Simulation summary

According to DFT-PBEsol, Cu2As2O7 [C2/m] (remark: not the ground state) has a mean distance from the Cu site to its 6 nearest neighbours of 2.194 Å.

At the r2SCAN+rVV10 level, Ge3Bi2Te6 [No. 160] shows a lattice constant a of 4.243 Å, a lattice constant c of 64.71 Å, a density of 6.919 g/cm³, a mean distance to the nearest neighbour of 2.939 Å, a shortest distance from Te to its first shell of neighbours of 2.813 Å and a longest distance from Te to its first shell of neighbours of 3.277 Å. In experiments on it, a = 4.21, c = 61 Å (diffraction) and the density is 7.15 g/cm³ (directly measured density).

At the SevenNet-0 (machine-learned potential) level, SnZr2GeO8 [No. 25] shows a lowest optical phonon at the zone centre (negative if imaginary) of -156.8 cm⁻¹.

At the MACE-MPA-0 (machine-learned potential) level, Ba2TiRuO6 [No. 25] shows a volume of 13.4 Å³/atom.